Calculated properties

Crystal, Space group, Case, Functional, Remark, Result, observed
CdZnSi2O6, P3m1, -, DFT (PBEsol), -, onset of strong absorption (10 per μm) 2.760 eV; reflectance at 589 nm 15.77 %; refractive index at 589 nm 2.305; extinction coefficient at 589 nm 0.148; refractive index at 193 nm 2.240; extinction coefficient at 193 nm 0.576, -
MgAgZn2Te4, Ama2, -, DFT (PBEsol), -, volume 29.7 Å³/atom, -
HfTeSe4, P2/m, -, DFT (LDA), -, calculated band gap 0.72 eV, -
In2NBi, P4/nmm, -, DFT (PBEsol), -, volume 21.5 Å³/atom, -
Sr3Ga3Ge2TaO14, P321, +2% biaxial strain in the (0001) plane, hybrid DFT (HSE06), -, strain normal to the (0001) plane -1.461 %, -
Fe7Ni, Pmmm, -, DFT (LDA), -, magnetic moment 2.21 μB/atom, -
BaGe2Te3, P-3m1, on the lattice of BaSn2Te3, vdW-DF-cx, -, calculated smallest direct gap 1.044 eV, -
Na2IrF6, P-31m, at 5 GPa, DFT (r2SCAN), -, largest spin moment on one atom 0.598 μB, -
Cd3HgS2Se2, R-3m, -, DFT (r2SCAN), -, density of states within about 0.2 eV of the Fermi level 0.184 states/eV per atom, -
beta-cristobalite-type germania, I-42d, -, DFT (LDA), -, volume 15.5 Å³/atom, GeO2 (P42/mnm): volume 9.23 Å³/atom (diffraction)
ThCuPO, P4/nmm, -, MACE-MPA-0 (machine-learned potential), -, volume 15.8 Å³/atom, -
chromium monosilicide, P21/c, -, M06-SX, -, density of states within about 0.2 eV of the Fermi level 0.162 states/eV per atom, -
BaPd2S4, P21/m, (001) in-plane biaxial strain of -0.8%, PET-OMat-S (machine-learned potential), -, "energy relative to the unstrained cell 0.700 meV/atom; mean in-plane stress, positive in tension -0.611 GPa", -
CaLaAlSn, Amm2, -, hybrid DFT (HSE06), -, formation energy -0.63 eV/atom, -
MnPd3, P63/mmc, -, hybrid DFT (HSE06), -, calculated band gap 0.00 eV, -
IrCo2Cu2Al, Imm2, -, rMS-RPBEl, -, density of states within about 0.2 eV of the Fermi level 0.771 states/eV per atom; spin polarisation near the Fermi level -41.56 %; largest spin moment on one atom 1.729 μB, -
SiP2O6F2, P-3, (0001) in-plane biaxial strain of +1.5%, PBE0, -, calculated band gap 9.20 eV, -
UAsTe, P4/nmm, -, r2SCAN-L, -, magnetic moment 0.82 μB/atom, UAsTe (I4/mmm): saturation moment per atom 0.43 μB (magnetization)
Zr2TaVGe2, Immm, -, AM05, -, volume 17.3 Å³/atom, -
Nb2CSe2, R-3m, (0001) in-plane biaxial strain of +1%, rev-vdW-DF2, "doubtful: the average over energy may be far from the value at the Fermi level itself, and can even change the other way", density of states within about 0.2 eV of the Fermi level 0.238 states/eV per atom, -
Ir5Sn2, P4/mmm, -, hybrid DFT (HSE06), -, lowest optical phonon at the zone centre (negative if imaginary) 65.40 cm⁻¹, -
AuCuFe2O4, P-6m2, at the lattice parameters of AgCuFe2O4, SCAN+rVV10, "doubtful: a control may not isolate what it is meant to, or may not be quite as described", density of states within about 0.2 eV of the Fermi level 0.327 states/eV per atom; spin polarisation near the Fermi level -53.66 %; largest spin moment on one atom 4.055 μB, -
Ca2HgO3, Immm, -, BLYP, doubtful, static dielectric constant 26.8, -
Al5BN5P, Cm, -, DFT (r2SCAN), doubtful: the result may have an error that comes from the set-up or the analysis, mean distance from the Al site to its first shell of neighbours 1.940 Å, -